Simulation summary

At the PBEsol level, Fr2AgInCl6 (space group Fm-3m, #225) shows a me* of 0.26 m0.
According to HSE06, AgInSn (space group Ima2, #46) has a density of states N(E) averaged over approximately EF ± 0.4 eV of 0.352 states/eV per atom and a ΔH_mix relative to AgIn2 (I4/mcm) and AgSn2 (I4/mcm) of -16.23 meV atom⁻¹.
According to MACE-MPA-0 (machine-learned potential), Ca2YAuO6 (space group Fm-3m, #225) has a lowest optical-branch frequency at the BZ center (negative for an imaginary mode) of -218.7 cm-1.
At the PBEsol level, MgSbAs (space group Pna21) shows a compression modulus of 38 GPa.
At the PET-OMAD-S (machine-learned potential) level, ordered In0.4Ga0.4Al0.2P (space group I-4m2, #119) shows an average volume per atom of 22.2 Å³/atom.
According to HSE06, Ga4AlNSb4 (space group R3m, #160) has a calculated E_gap of 0.00 eV.
At the SCAN+rVV10 level, TlGaSSe (space group P6_3mc, #186) (+1.2% (0001) biaxial strain) shows a calculated smallest direct gap of 0.262 eV.
At the PBEsol level, ZrTiCo2Cu2In2 (space group P-4m2) (+1.6% biaxial strain in the (110) plane) shows an average volume per atom of 14.9 Å³/atom.
At the PBEsol level, TiPtSi (space group F-43m, #216) (+1% (001) biaxial strain) shows a lowest optical-branch frequency at the BZ center (negative for an imaginary mode) of 253.1 cm-1, a directionally averaged lattice thermal conductivity κL at 300 K of 29.32 W/m-K, a κL perpendicular to c at 300 K of 28.95 W/m-K, a κL along the c axis at 300 K of 30.07 W/m-K and a mean κ_lat of the monoisotopic crystal at T = 300 K of 30.66 W/m-K.
At the PBEsol level, LiTaRuSi (space group F-43m, #216) shows an average volume per atom of 13.4 Å³/atom.
According to EAM (force field), ordered W0.8Mo0.2 (space group Fmmm, #69) (+0.8% axial strain in the [010] direction) has an energy difference ΔE with respect to the unstrained lattice of 1.222 meV atom⁻¹ and a tension-positive uniaxial stress of 3.095 GPa.
At the r2SCAN level, CaMgGe (space group F-43m, #216) shows a lowest optical-branch frequency at the BZ center (negative for an imaginary mode) of 209.2 cm-1, a directionally averaged lattice thermal conductivity κL at 300 K of 4.849 W/m-K and a mean κ_lat of the monoisotopic crystal at T = 300 K of 4.984 W/m-K.
According to HSE06, indium antimonide (+2.4% axial strain in the [110] direction) (remark: doubtful: the gap is so narrow that the bands may be crossed or inverted) has a calculated smallest direct gap of 0.115 eV. Experiment gives unstrained InSb (zincblende, F-43m) a band gap of 0.18 eV (298 K).
At the rev-vdW-DF2 level, FeIr4Ge3 (space group P4/mmm, #123) shows a density of states N(E) averaged over approximately EF ± 0.2 eV of 0.923 states/eV per atom, an electron spin polarization in an energy window around EF of -33.58 % and a largest local spin magnetic moment μ_spin of 2.795 μB.
At the r2SCAN+D3(BJ)-ATM level, MgBe2ZnS4 (space group P-42m) shows an enthalpy of formation of -1.26 eV/atom.
According to r2SCAN, WRu2Ni (space group P4/mmm, #123) (+1% axial strain in the [001] direction) has an average volume per atom of 13.3 Å³/atom.
According to r2SCAN, dicobalt nitride (space group Pnnm, #58) (+2.4% (001) biaxial strain) has a cell length a of 4.303 angstrom, a b-axis length of 4.663 angstrom, a lattice parameter c of 2.725 angstrom, a density of 8.010 g/cm^3, a mean nearest-neighbour distance of 1.882 angstrom and a min. Co–1NN distance of 1.882 angstrom. As measured, Co2N (Pnnm) has a = 4.344, b = 4.606, c = 2.853 Å (diffraction, on the paper's own axes). As measured, unstrained Co2N (Pnnm) has a density of 7.66 g/cm³ (X-ray density).
According to r2SCAN, ordered Ga0.4Sc0.6N (space group R3m, #160) has an average volume per atom of 13.2 Å³/atom.
According to PET-MAD-S 1.6 (machine-learned potential), Ag3In2I5 (space group C2/m) has an average volume per atom of 33.4 Å³/atom.
According to PET-MAD-S 1.6+D3(BJ) (machine-learned potential), ordered Hf0.5Zr0.5SSe (space group Cm, #8) has an average volume per atom of 23.9 Å³/atom.
At the r2SCAN level, V5Ru (space group Cmmm, #65) (+1.5% (100) biaxial strain) shows a density of states N(E) averaged over approximately EF ± 0.2 eV of 0.993 states/eV per atom, an energy difference ΔE with respect to the unstrained lattice of 4.438 meV atom⁻¹ and a mean in-plane stress σ∥ (positive = tensile) of 3.333 GPa.
At the PBEsol level, CuAlSeS (space group Pm, #6) shows a compression modulus of 14 GPa.
According to optB88-vdW, MnIrTe (space group F-43m) has a lowest optical-branch frequency at the BZ center (negative for an imaginary mode) of 151.8 cm-1.
At the r2SCAN level, BaPbWO6 (space group P312, #149) (pressurized to 6 GPa) shows a mean clamped-ion dielectric constant of 4.638 and a long-wavelength index of refraction (isotropic average) of 2.154.